Calculated properties

PBE gives NbC (F-43m) a volume of 14.1 Å³/atom. When NbC (Fm-3m) is measured, the volume is 11.16 Å³/atom (diffraction).